First-principles data

Formula; Symmetry; Case; Theory; Remark; Result; lab value
LiNiPO4; Pnma; -; GGA-PBEsol; the highest of several in any direction; LO phonon at Γ 1121 cm⁻¹; -
B1 barium oxide; -; -; LDA; -; lattice constant a 5.434 Å; a = 5.53 Å (rock salt)
Na2Ti2Sb2O; I4/mmm; -; LDA; -; net moment 0.0 μB per atom; -
Ag2In2GeSe6; Cc; -; HSE; -; volume 27 Å³ per atom; volume = 25.76 Å³/atom (diffraction)
rutile MgF2; P42/mnm; -; GGA-PBE; -; calculated band gap 6.8 eV; band gap = 12.0 eV
AlSb; F-43m; -; vdW-DF3-opt2; -; calculated band gap 1.2 eV; band gap = 1.6 eV (sphalerite, 298 K)
ZnTe; F-43m; -; RPBE; -; bulk modulus 38 GPa; bulk modulus = 51 GPa
rock-salt europium telluride; Fm-3m; -; LDA; -; "elastic constant C33 125 GPa; elastic constant C44 17.0 GPa; elastic constant C66 17.0 GPa"; C44 = 16.3 GPa (77.6 K)
pyrochlore Sn2Ta2O7; -; -; PBE+D3; -; lattice constant a 10.660 Å; a = 10.475 Å (pyrochlore, powder)
lead tetraborate; Pmn21; -; PET-OMATPES (a learned potential that was trained on r2SCAN), at its own relaxed structure and not DFT's; -; volume 9 Å³ per atom; volume = 8.58 Å³/atom (293 K, diffraction)
FeGe(OH)6; P1; -; revTPSS; -; energy of formation -1.0 eV per atom; -
Na2Te; Fm-3m; -; PBE0; -; calculated band gap 3.5 eV; -
GdVO4; I41/amd; -; PBE+D3; -; energy of formation -3.0 eV per atom; -
Sm2O3; C2/m; on the r2SCAN structure; HSE; 4f levels left out; calculated least direct gap 5.41 eV; Sm2O3 (B-form, C2/m): optical gap = 5.04 eV (film, 298 K, UV absorption edge)
AlB2-type chromium diboride; P6/mmm; -; r2SCAN+rVV10; -; cohesive energy 5.81 eV per atom; -
CsTa3O6(SeO3)2; P-3m1; -; RPBE; -; "lattice constant a 5.629 Å; lattice constant c 11.389 Å"; a = 5.515, c = 10.571 Å (293 K, diffraction)
Ru2TiSi; Fm-3m; -; GGA-PBE; -; lattice constant a 5.996 Å; a = 5.96 Å (L2_1, powder, XRD Rietveld refinement)
chromium(II) chloride; Pnnm; -; HSEsol; -; energy of formation -1.5 eV per atom; formation enthalpy = -94.5 kcal/mol, or -1.37 eV/atom (orthorhombic, 298 K)
orthorhombic europium(III) fluoride; -; -; r2SCAN+D3; -; volume 13 Å³ per atom; volume = 12.74 Å³/atom (diffraction)
ZrSiO4; I41/amd; -; PET-MAD, Reuss's bound at 300 K, on a structure that the potential relaxed and DFT didn't; -; bulk modulus 207 GPa; bulk modulus = 227 GPa (zircon, single crystal, linear P-V fit, static compression XRD)
corundum-type Mg4Ta2O9; -; -; vdW-DF2; -; energy of formation -3.2 eV per atom; -
K2Ca(CO3)2; R-3m; -; AM05; -; calculated least direct gap 4.50 eV; -
double perovskite barium nickel tungstate; -; -; vdW-DF-cx; -; energy of formation -2.5 eV per atom; -
chromium(III) oxychloride; Pmmn; -; PBE0; -; calculated least direct gap 4.37 eV; band gap = 2.8 eV
iron trigallide; P42/mnm; -; r2SCANh; -; calculated band gap 1.1 eV; -
HfMo2; Fd-3m; -; B3LYP; -; volume 18 Å³ per atom; volume = 17.93 Å³/atom (diffraction)
KAg2SbS3; P-1; -; PBE+D3; -; calculated band gap 1.6 eV; -
lithium trihydrogen selenite; Pc; at the r2SCAN geometry; QSGW; -; calculated least direct gap 8.68 eV; optical gap = 4.9 eV (single crystal, 298 K, approximate value, optical absorption edge)
anosovite-type tantalum(V) nitride; -; -; LDA; -; energy of formation -1.3 eV per atom; formation enthalpy = -849.8 kJ/mol (powder, high-temperature oxide melt drop solution calorimetry)
rubidium tetrachlorocuprate; Cmce; -; r²SCAN; -; energy of formation -1.6 eV per atom; -
C15 RbBi2; -; -; PBE0; -; energy of formation -0.3 eV per atom; -
aluminum tribromide; P21/c; -; rev-vdW-DF2; -; energy of formation -1.1 eV per atom; formation enthalpy = -527.2 kJ/mol (monoclinic, 298 K)